Ti3P (No. 86) by r2SCAN+rVV10//rev-vdW-DF2 (remark: only collinear orders in a small cell were searched) → net moment m per formula unit 0.00 μB, largest atomic magnetic moment 0.36 μB
Nb4O5 (No. 137) by r2SCAN+rVV10//rev-vdW-DF2 (remark: open d shells are described poorly without a U; only collinear orders in a small cell were searched) → net moment m per formula unit 0.00 μB, largest atomic magnetic moment 0.30 μB
CdCl2-type CoCl2 (R-3m) by rev-vdW-DF2 (remark: open d shells are described poorly without a U; only collinear orders in a small cell were searched) → net moment m per formula unit 0.00 μB, largest atomic magnetic moment 2.50 μB [experiment: ordered moment = 3.1 μB (rhombohedral, for Co, neutron diffraction)]
VBr3 (No. 148) by RPBE//rev-vdW-DF2 (remark: open d shells are described poorly without a U; only collinear orders in a small cell were searched) → net moment m per formula unit 2 μB, largest atomic magnetic moment 1.96 μB
high-temperature V3O5 by RPBE//rev-vdW-DF2 (remark: open d shells are described poorly without a U; only collinear orders in a small cell were searched) → net moment m per formula unit 5 μB, largest atomic magnetic moment 1.69 μB [experiment: V3O5 (P2/c): ordered moment = 1.28 μB (for V, 1.5 K, neutron powder diffraction)]
TiBr2 (No. 164) by rev-vdW-DF2 (remark: has imaginary modes; open d shells are described poorly without a U; only collinear orders in a small cell were searched) → net moment m per formula unit 0.20 μB, largest atomic magnetic moment 0.18 μB
beta-TiCl3 by RPBE//rev-vdW-DF2 (remark: has imaginary modes; open d shells are described poorly without a U; only collinear orders in a small cell were searched) → net moment m per formula unit 0.17 μB, largest atomic magnetic moment 0.15 μB
Mn5Si3-type Zr5Si3 (P63/mcm) by r2SCAN+rVV10//rev-vdW-DF2 (remark: only collinear orders in a small cell were searched) → net moment m per formula unit 0.14 μB, largest atomic magnetic moment 0.06 μB